Computed values

MACE-MPA-0 (machine-learned potential) predicts that PtPdNi2Si2 [P4mm] (-0.8% uniaxial strain along [001]) has an elastic strain energy of 0.540 meV per atom and a uniaxial stress (tension positive) of -1.683 GPa.

PET-MAD-S 1.6 (machine-learned potential) predicts that Cu2In4SbAsTe4 [C222] has a softest optical mode frequency at q = 0 (negative if unstable) of 43.24 cm^-1.

PET-MAD-S 1.6 (machine-learned potential) gives HfZr3Ga4Sb4 [I4mm] a V/N of 21.5 Å³ per atom.

SevenNet-0 (machine-learned potential) gives Ta3FeRh2 [P4/mmm] (on the lattice of Hf3FeRh2) (remark: doubtful: it relaxed to a cell whose proportions differ from the given one's by over 8%; without LO-TO splitting) a highest optical phonon frequency at Γ of 144 cm^-1.

HSE06 hybrid DFT gives Ge9C [R3m] (on the lattice of Si9C) a theoretical bandgap energy of 0.00 eV.

SevenNet-0 (machine-learned potential) gives Sc4Se4TeS [C2/m] an incompressibility of 40 GPa.

PET-OMat-S (machine-learned potential) predicts that SrIr5 [P6/mmm] has a modulus of rigidity (Hill average) of 62.29 GPa, a Hill Young's modulus EH of 167.6 GPa, an elastic stiffness constant C11 of 231.8 GPa, an elastic stiffness constant C12 of 113.6 GPa, an elastic stiffness constant C13 of 159.6 GPa and an elastic stiffness constant C33 of 380.2 GPa.

DFT-LDA gives rhombohedral boron nitride a theoretical bandgap energy of 3.93 eV. Measurements on it find an optical gap of 5.95 eV (3-layer polytype, 8 K, micro-photoluminescence).

PET-OMAD-S (machine-learned potential) gives CaTl2Te4 [Cccm] a modulus of rigidity (Hill average) of 11.44 GPa, a Hill Young's modulus EH of 30.26 GPa, a Poisson's ratio (Voigt–Reuss–Hill average) of 0.322, a polycrystalline longitudinal sound velocity of 2.521 km/s, a S-wave velocity of the polycrystalline material of 1.291 km/s and a Debye temperature from elastic wave velocities of 134.0 K.

HISS gives ReNi2 [Cmcm] a V/N of 11.5 Å³ per atom.

PBEsol+DMFT gives half-Heusler TiNiSb a maximum long-time d-shell magnetic moment in the paramagnetic phase of 0.327 μB, a largest instantaneous d-shell moment m_inst of 1.675 μB and a m*/m_band of 1.313.

MACE-MPA-0 (machine-learned potential) predicts that Mg2ZrO4 [C2/m] has an incompressibility of 131 GPa.

HSE06+D3(BJ) predicts that Tl2Ga2Se3Te [R3m] has a theoretical minimum vertical band gap of 0.474 eV and a hole effective mass (harmonic mean over directions) of 0.129 m0.

HSE06 hybrid DFT predicts that Al4SbAs3 [P21] (remark: doubtful: it includes the strain energy of another functional's geometry) has a ΔH_mix relative to AlAs (Pa-3) and AlSb (Pa-3) of 20.86 meV per atom.

r2SCAN meta-GGA predicts that TaSiC2 [P6_3mc] has a ρ(300 K) of 37.3 μΩ-cm.

PET-OMAD-S (machine-learned potential) predicts that B3P2Bi [P3m1] (remark: without LO-TO splitting) has a highest optical phonon frequency at Γ of 799 cm^-1.

r²SCAN+D3(BJ)-ATM gives Li2PdO3 [C2/m] a softest optical mode frequency at q = 0 (negative if unstable) of 198.1 cm^-1, a ⟨ε∞⟩ of 6.046 and a polarization-averaged long-wavelength refractive index of 2.459.

SevenNet-0+D3(BJ) (machine-learned potential) predicts that orthorhombic barium metasilicate has a V/N of 16.3 Å³ per atom.

DFT-LDA predicts that Sb4Se4TeS [P2/m] has a formation energy of -0.22 eV/atom.

r2SCAN meta-GGA gives PbGeSe2 [P4/nmm] a crystal density of 6.754 g/cm³, an average nearest-neighbor distance ⟨dNN⟩ of 2.759 angstrom, a lattice parameter a of 4.218 angstrom, a lattice constant c of 12.10 angstrom and an average of the 6 shortest interatomic distances from the Ge site of 2.959 angstrom.

HSE06 hybrid DFT gives NiCu2 [I4/mmm] a density of states within about 0.2 eV of the Fermi energy of 0.392 states/eV per atom and a mean Fermi speed of 7.512 10⁵ m/s.

PET-OMAD-S (machine-learned potential) predicts that Zr2Ti2PbSb [I4mm] (remark: without LO-TO splitting) has a highest optical phonon frequency at Γ of 279 cm^-1.

r2SCAN meta-GGA gives Ag4CaSb2 [R-3m] a crystal density of 7.586 g/cm³, an average nearest-neighbor distance ⟨dNN⟩ of 2.880 angstrom, a lattice parameter a of 4.716 angstrom, a lattice constant c of 24.38 angstrom and an average first-shell bond length around the Ag site of 2.982 angstrom.

r2SCAN meta-GGA gives TaAgPtZn [I-4m2] a crystal density of 14.35 g/cm³, an average nearest-neighbor distance ⟨dNN⟩ of 2.752 angstrom, a lattice parameter a of 4.305 angstrom, a lattice constant c of 6.862 angstrom and an average of the 12 shortest interatomic distances from the Ag site of 2.849 angstrom.